Simulation summary

Calculations on Mg<sub>2</sub>Na<sub>3</sub>O<sub>6</sub>Sb (space group C2/m) with r²SCAN yield a bulk modulus of 107 GPa.

With r²SCAN, we obtain for Nb<sub>3</sub>O<sub>6</sub>Y (space group R-3) a bulk modulus of 120 GPa.

Calculations on CsNi<sub>20</sub>Sn<sub>4</sub>Te<sub>8</sub> (space group Cmmm) with r2SCAN+rVV10 yield a bulk modulus of 25 GPa.

In experiments on N2Sn (Pa-3), the bulk modulus is 219 GPa. With r²SCAN, we obtain for N<sub>2</sub>Sn (space group Pa-3) a bulk modulus of 211 GPa.

Calculations on SrRuO3(O2) (space group P-1) with r2SCAN+U yield a bulk modulus of 57 GPa.

Calculations on Al<sub>3</sub>IrZr<sub>2</sub> (space group R-3m) with r²SCAN yield a bulk modulus of 155 GPa.

Calculations on Ca<sub>3</sub>Ni<sub>2</sub>O<sub>6</sub> (space group R-3c) with r2SCAN+U+rVV10 yield a bulk modulus of 145 GPa.

In the lab, Ho2O3 (Ia-3) shows a bulk modulus of 155 GPa (powder, equation of state). With r²SCAN, we obtain for Ho<sub>2</sub>O<sub>3</sub> (space group C2/m) a bulk modulus of 165 GPa.

With r2SCAN+rVV10, we obtain for Bi<sub>4</sub>Cs<sub>5</sub>Te<sub>10</sub>Y (space group C2/m) a bulk modulus of 29 GPa.

Calculations on RbF·H2O (space group Cm) with r2SCAN+rVV10 yield a bulk modulus of 25 GPa.

With r²SCAN, we obtain for K3GaWN4 (space group Pnna) a bulk modulus of 43 GPa.

Calculations on HfTe<sub>8</sub> (space group P-31m) with r2SCAN+rVV10 yield a bulk modulus of 26 GPa.

Calculations on Pd<sub>3</sub>Te (space group I4/mmm) with r²SCAN yield a bulk modulus of 43 GPa.

Calculations on BiHf<sub>2</sub>NbO<sub>16</sub>Ti<sub>3</sub>Zn (space group P-1) with r2SCAN+rVV10 yield a bulk modulus of 151 GPa.

Calculations on MgO<sub>6</sub>SrTaY (space group P2<sub>1</sub>) with r²SCAN yield a bulk modulus of 154 GPa.

Calculations on N<sub>4</sub>TaTi<sub>3</sub> (space group R-3m) with r²SCAN yield a bulk modulus of 308 GPa.

Calculations on GaO<sub>4</sub>Sb (space group P2/c) with r²SCAN yield a bulk modulus of 211 GPa.

Calculations on Li7Ag5Sc4Sn4O20 (space group C2/m) with r2SCAN+rVV10 yield a bulk modulus of 107 GPa.

Calculations on Co<sub>16</sub>PSi<sub>15</sub> (space group R3) with r²SCAN yield a bulk modulus of 245 GPa.

With r²SCAN, we obtain for Al<sub>2</sub>CdO<sub>4</sub> (space group Pnma) a bulk modulus of 219 GPa.

Calculations on SiW (space group Pnma) with r²SCAN yield a bulk modulus of 234 GPa.

Calculations on Mo2P (space group P21/m) with r²SCAN yield a bulk modulus of 245 GPa.

With r²SCAN, we obtain for BaO<sub>6</sub>Ta<sub>2</sub> (space group P6<sub>3</sub>/mcm) a bulk modulus of 97 GPa.

Calculations on AsGa<sub>2</sub>O<sub>8</sub>V (space group P3<sub>2</sub>21) with r2SCAN+rVV10 yield a bulk modulus of 30 GPa.

With r2SCAN+rVV10, we obtain for CaI<sub>2</sub> (space group P-3m1) a bulk modulus of 14 GPa.

Calculations on AgAlMg<sub>2</sub>S<sub>4</sub> (space group I-4) with r²SCAN yield a bulk modulus of 65 GPa.

Calculations on NiSiZn (space group P4/nmm) with r²SCAN yield a bulk modulus of 129 GPa.

Calculations on Na<sub>3</sub>O<sub>4</sub>Ta (space group P4<sub>1</sub>22) with r²SCAN yield a bulk modulus of 78 GPa.

Calculations on L12 Co<sub>3</sub>Nb with r²SCAN yield a bulk modulus of 236 GPa.

Calculations on AgAsNa<sub>2</sub> (space group Pnma) with r2SCAN+rVV10 yield a bulk modulus of 31 GPa.

With r²SCAN, we obtain for Ta2Ru3Te (space group I4/mmm) a bulk modulus of 52 GPa.

Calculations on Al<sub>4</sub>LiNa<sub>3</sub>Te<sub>8</sub> (space group P-4) with r²SCAN yield a bulk modulus of 26 GPa.